Computed values

WMoSe3Te (P3m1) by DFT-LDA => computed smallest direct gap 0.678 eV
Ni₂OSe (P4/mmm, no. 123) by PW91 => magnetic moment 0.34 μB per atom
2H-zinc(II) sulfide, -1.2% biaxial strain in the (0001) plane by PBE+D3 => volume 19.1 Å³ per atom; vs measured: unstrained ZnS (P63mc): volume = 19.81 Å³/atom (diffraction)
lead(II) telluride (PbTe) (P6₃/mmc, no. 194) by BLYP => computed band gap 1.19 eV; vs measured: PbTe (Fm-3m): band gap = 0.29 eV (powder, diffuse reflectance)